Simulation summary

crystal & symmetry & case & experiment & functional & remark & result \\
\hline
Pt2Se5Te3Zr2 & P3m1 & (0001) biaxial strain, ε = -2.4% & - & HSE06+D3(BJ) & - & calculated band gap 0.0 eV \\
Mg2SeSn2Te3 & P3m1 & - & - & HSE06 & - & calculated smallest direct gap 0.894 eV \\
Pb4SnS4Te & I4mm & +1% uniaxial strain along [100] & - & MS0 & - & calculated band gap 0.6 eV \\
PTa & I41md & +1.6% strain along [110], no Poisson relaxation & unstrained PTa (I41md): band gap 0 eV (metallic, no gap) & HSE06 & - & calculated band gap 0.0 eV \\
V2N & P42/mnm & - & - & PBEsol & - & lowest optical phonon at the zone centre (negative if imaginary) -110.4 cm⁻¹ \\
Ir2Co5Ni3 & P3m1 & - & - & r2SCAN & - & volume 12 Å³ per atom \\
AgCoCu2 & Pmm2 & - & - & LDA & - & density of states within about 0.2 eV of the Fermi level 0.781 states/eV per atom; spin polarisation near the Fermi level -55.81 %; largest spin moment on one atom 1.616 μB \\
C4F6 & R-3m & (0001) biaxial strain, ε = +2% & - & HSE06+D3 & - & lowest optical phonon at the zone centre (negative if imaginary) -39.92 cm⁻¹ \\
LiNaS4Sc2 & P3m1 & (0001) biaxial strain, ε = -4.5% & - & PBEsol & - & calculated smallest direct gap 1.837 eV \\
Cu6GeIn & P4/mmm & - & - & HSE06 & - & formation energy 0.0 eV per atom \\
HgN3 & P21/c & at a pressure of 1 GPa & - & r2SCAN+D3(BJ) & - & calculated band gap 2.3 eV \\
Ag2CuIn2 & C2/m & - & - & r2SCAN & - & density of states within about 0.2 eV of the Fermi level 0.272 states/eV per atom \\
Ag6Bi2Cu & P-62m & - & - & r2SCAN & - & volume 20 Å³ per atom \\
CdPbS4Sn2 & Imma & using the PbCdSn2Se4 cell parameters & - & HSE06 & - & calculated smallest direct gap 0.619 eV \\
BaHfO6Sn2 & P4mm & - & - & HSE06 & doubtful: it includes the strain energy of another functional's geometry & formation energy -2.4 eV per atom \\
CN2Ti2V & I4mm & at a pressure of 8 GPa & - & HSE06 & - & volume 9 Å³ per atom \\